Calculations on SrIn4 in I4/mmm with r²SCAN yield an electronic density of states near the Fermi level (within about 0.2 eV) of 0.228 states/eV per atom.
With PBE+rVV10L, we obtain for NaInSe₂ in R3̄m ((0001)-plane biaxial strain: +2.4%) a volume of 25.1 Å^3/atom. In the lab, unstrained NaInSe2 (R-3m) shows a volume of 23.79 Å³/atom (diffraction).
With GGA-PBEsol, we obtain for Ir3Rh in P-6m2 a min. optical phonon freq. at Γ (imag. as negative) of 89.21 cm-1.
With GGA-PBEsol, we obtain for CaF2-type nickel disilicide (remark: without LO-TO splitting) a top zone-centre optical mode of 331 cm-1.
Calculations on BaScGeH in P3m1 (with the lattice vectors of BaAlGeH) with GGA-PBEsol yield a calculated band gap of 0.92 eV.
Calculations on HfWTiC₃ in P3m1 (with the lattice vectors of HfWVC₃) with r²SCAN yield an electronic density of states near the Fermi level (within about 0.2 eV) of 0.226 states/eV per atom.
With LAK, we obtain for GaB₂N₂P in P3m1 a me* of 0.44 mₑ.
Calculations on ScAl₂N₃ in P3m1 with GGA-PBEsol (remark: without LO-TO splitting) yield a top zone-centre optical mode of 765 cm-1.